First-principles data

In the lab, unstrained BN (cubic, F-43m) shows a thermal conductivity of 6 W/(cm K) (300 K) and a thermal conductivity of 6 W/(cm K) (polycrystal). In the lab, unstrained BN (zincblende, F-43m) shows a thermal conductivity of 7.6 W/(cm K) (298 K). We ran PET-MAD-S 1.6 (machine-learned potential) on c-BN (uniaxial strain ∥ [001]: +1.2%) and found that its average κ_L at 300 K is 828.9 W m-1 K-1, its lattice thermal conductivity perpendicular to the c axis at 300 K is 820.6 W m-1 K-1, its c-axis lattice thermal conductivity at 300 K is 845.4 W m-1 K-1 and its Tr(κ_L)/3 at 300 K with zero isotopic mass variance is 1660 W m-1 K-1.
When VCu₃Se₃Te (space group R3m, No. 160) is calculated with PET-OMAD-S+D3(BJ) (machine-learned potential), the G_Hill is 22.87 GPa, the Hill Young's modulus E_H is 58.71 GPa, the C11 is 69.59 GPa, the C12 is 26.74 GPa, the C13 is 34.11 GPa and the C33 is 80.86 GPa.
We ran DFT (PBEsol) on NiCoTe₂O₂ (space group P4mm, No. 99) (-1.2% equibiaxial strain in (001)) and found that its D(E) averaged from about 0.2 eV below to about 0.2 eV above E_F is 0.651 states/eV per atom, its spin polarization near E_F is 6.94 %, its largest single-site spin moment (m_max) is 0.493 μ_B and its mean biaxial stress (tension positive) is -2.503 GPa.
We ran PET-OMAD-S (machine-learned potential) on GaIn3N4 (space group Pmn21) and found that its formation energy is -0.15 eV per atom.
We ran MS2 on Al₂STeSe (space group Cc, No. 9) (remark: doubtful: it includes the strain energy of another functional's geometry) and found that its E_mix (ref. Al₂SSe₂ and Al₂STe₂, both Imm2) is 9.339 meV per atom.
When the magnesium cadmium selenide Mg₂Cd₃Se₅ (space group R-3m, No. 166) (shear strain of +5.4% between the [1-100] and [11-20] directions) is calculated with DD-r2SCANH, the theoretical band-gap energy is 1.29 eV.
We ran HSE06 hybrid DFT on the barium silver cadmium arsenide Ba₃Ag₂Cd₂As₄ (space group P-3m1, No. 164) and found that its volume is 27.9 Å^3/atom.
When Cs4Sr4P2BiAs (space group I4mm) is calculated with DFT (PBEsol), the G_Hill is 7.77 GPa, the Hill Young's modulus E_H is 20.40 GPa, the maximum zone-centre vibrational frequency of the computational cell is 193.2 cm^-1, the E_mix (ref. Cs₂Sr₂PAs and Cs₂Sr₂PBi, both P4mm) is 2.727 meV per atom, the Poisson's ratio (Voigt–Reuss–Hill average) is 0.312 and the aggregate compressional wave velocity V_P is 2.613 km/s.
We ran GLLB-SC on TiHfN₂S (space group I4mm, No. 107) (+1% biaxial strain parallel to (001), zero out-of-plane strain) and found that its theoretical band-gap energy is 1.93 eV.
When the niobium nickel boride NbNiB (space group P-62m, No. 189) is calculated with DFT (PBEsol) (remark: without LO-TO splitting), the ω_max(Γ) is 548 cm^-1.
We ran DFT-LDA on KNaLiP (space group R3m) (remark: doubtful: the gap is so narrow that the bands may be inverted) and found that its electron effective mass is 0.10 m₀.
We ran r2SCAN meta-GGA on the zinc mercury selenide ZnHg₃Se₄ (space group P-43m, No. 215) and found that its volume is 27.8 Å^3/atom.
We ran r2SCAN meta-GGA on the Hf-Pt-Ga compound HfPtGa (space group P-6m2, No. 187) and found that its density ρ is 14.56 g/cc, its mean nearest-neighbour (NN) spacing is 2.679 Å, its length of lattice vector a is 4.401 Å, its length of lattice vector c is 3.013 Å and its mean distance d_avg of the 3 nearest atoms from the Pt site is 2.541 Å.
We ran mBEEF on the Au-Zn-Al compound Au₄Zn₂Al (space group I4/mmm, No. 139) (remark: doubtful: it includes the strain energy of another functional's geometry) and found that its formation energy is -0.33 eV per atom.
We ran HSE06 hybrid DFT on the Ca-Sn-Bi compound Ca₂SnBi (space group P4/mmm, No. 123) and found that its D(E) averaged from about 0.4 eV below to about 0.4 eV above E_F is 0.361 states/eV per atom.
When the Zn-Rh-Pt compound ZnRh₂Pt (space group I4/mmm, No. 139) is calculated with AM05, the volume is 13.7 Å^3/atom.
We ran HSE06 hybrid DFT on Zn₃SeTe₂ (space group P3m1, No. 156) and found that its theoretical band-gap energy is 1.58 eV.
Measurements on unstrained MgSiAs2 (I-42d) find a band gap of 1.83 eV. When chalcopyrite MgSiAs₂ (-3% equibiaxial strain in (110)) is calculated with sX-LDA, the theoretical minimum direct band gap is 1.259 eV.
We ran PET-OMAD-S (machine-learned potential) on the Mo-Ir-Pt compound MoIrPt (space group I4mm, No. 107) (remark: without LO-TO splitting) and found that its ω_max(Γ) is 247 cm^-1.
Experiment gives CoSi2 (Fm-3m) at ambient pressure a volume of 12.87 Å³/atom (diffraction). We ran SCAN+rVV10 on CoSi2 (space group I4/mcm) (at 3 GPa) and found that its volume is 11.5 Å^3/atom.
When the Ba-Sr-Ca-Zn compound Ba₆SrCa₂Zn₃ (space group Cmm2, No. 35) (+3% equibiaxial strain in (001)) is calculated with r2SCAN meta-GGA, the D(E) averaged from about 0.4 eV below to about 0.4 eV above E_F is 1.156 states/eV per atom and the mean biaxial stress (tension positive) is 0.831 GPa.
We ran r2SCAN meta-GGA on Cu2Al2SeS3 (space group C2) (+2% uniaxial strain along [010]) and found that its theoretical minimum direct band gap is 1.966 eV.
When the rubidium tantalum fluoride RbTaF₆ (space group Fm-3m, No. 225) is calculated with r2SCAN meta-GGA, the static dielectric constant κ is 3.4.
We ran HSE06 hybrid DFT on BaSrCa2O2Te2 (space group P3m1) (+3.6% biaxial strain in the (0001) plane) and found that its theoretical minimum direct band gap is 3.188 eV.